First-principles data

* SrPtAl$_2$ in R3m: PBEsol (remark: without LO-TO splitting) highest-frequency Γ mode without LO–TO splitting 355 cm-1
* VMoSi$_2$C$_4$ in P3m1: PET-OMat-S (machine-learned potential) cell volume per atom 11.3 Å^3/atom
* Ca3Mn2O5 in Immm: r2SCAN DOS near E$_F$ (about ±0.4 eV) 0.128 states/eV per atom, spin polarisation of the electronic states near the Fermi level 3.40 %, largest normal-mode wavenumber at the simulation cell's Brillouin-zone center 637.4 cm-1, maximum local spin moment 3.090 Bohr magnetons
* WC-type NbN in P-6m2: r2SCAN lowest zone-centre optic mode frequency (negative when imaginary) 520.4 cm-1
* thortveitite-type In2Ge2O7 in C2/m: BEEF-vdW cell volume per atom 13.6 Å^3/atom [experimental value: volume 12.54 Å³/atom (diffraction)]
* Be2Al2Si2P5N in P1: HSE06 (remark: doubtful: it includes the strain energy of another functional's geometry) formation energy -0.50 eV per atom
* PdNiAgIn$_2$ in P3m1, at 12 GPa: HSE06 DOS near E$_F$ (about ±0.2 eV) 0.397 states/eV per atom
* ordered Mo$_{0.75}$W$_{0.25}$O$_3$ in Cm, at 4 GPa: PBEsol lowest zone-centre optic mode frequency (negative when imaginary) -85.80 cm-1